Computed values

| Crystal | Space group | System | Method | Remark | Result | experimental value |
|---|---|---|---|---|---|---|
| B₄NP₂As | P3m1 | at p = 7.5 GPa | HSE | - | calculated smallest valence-to-conduction band gap at the same k-point 0.678 eV | - |
| Pt₂Al | Pmma | +3% equibiaxial strain in (001), other strain components zero | r²SCAN | - | average distance from each atom to its closest neighbor 2.631 Å; shortest Al nearest-neighbour distance 2.570 Å; distance from aluminum to the furthest atom in its first coordination sphere 3.076 Å | - |
| AgCd₂AlS₄ | I-42m | - | r²SCAN | - | calculated energy band gap 1.78 eV | - |
| Sr₂ScRuO₆ | P-1 | in the unit cell of Sr₂LaRuO₆ | WC | - | total magnetic moment per atom 0.29 Bohr magnetons per atom | - |
| Na₂OsCl₆ | R-3 | - | PBEsol+SOC | - | largest single-site spin moment (m_max) 1.057 Bohr magnetons; max. abs. orbital moment on a single atom 0.349 Bohr magnetons | - |
| NiCu₂ | Cmmm | - | SCAN+rVV10 | - | mean density of states in a window of roughly ±0.2 eV centred on EF 0.656 states/eV per atom | - |
| cubic Rb₂TeI₆ | - | - | r2SCAN0 | - | calculated smallest valence-to-conduction band gap at the same k-point 3.008 eV | - |
| LaCuSb₂O₇Cl | P4/mmm | - | r²SCAN | - | calculated energy band gap 0.00 eV | - |
| Y₅CoHg₄ | P4/mmm | - | GGA-PBEsol | - | total magnetic moment per atom 0.05 Bohr magnetons per atom | - |
| MnRh2S4 | Fd-3m | - | r²SCAN | - | total magnetic moment per atom 0.00 Bohr magnetons per atom | - |
| Xe | Fm-3m | - | LDA+SOC | - | harmonic average of the effective mass of holes over crystal directions 1.723 m_0 | - |
| C20H14N2 | P-1 | at 2 GPa | HSE06+D3 | - | atomic volume 8.2 Å^3/atom | C20H14N2 (P-1) at ambient pressure: volume = 9.28 Å³/atom (296 K, diffraction) |
| CdHgZn₂Se₄ | Pm | - | CAM-B3LYP | - | calculated smallest valence-to-conduction band gap at the same k-point 3.796 eV | - |
| Sc₃TiO | Pm-3m | - | HSE | not the ground state | mean density of states in a window of roughly ±0.2 eV centred on EF 0.644 states/eV per atom; spin polarisation in the vicinity of the Fermi level -38.32 % | - |
| cubic SrSnO3 | Pm-3m | - | LAK | - | calculated energy band gap 2.45 eV | SrSnO3 (Pnma): band gap = 3.9 eV (powder, 295 K, UV-Vis-NIR reflectance) |
| ordered MoS₀.₅Te₁.₅ | P-6m2 | ordered P3m1 structure with 12% unlike-atom pairs | MS1 | doubtful: it includes the strain energy of another functional's geometry | enthalpy of formation -0.36 eV/atom | - |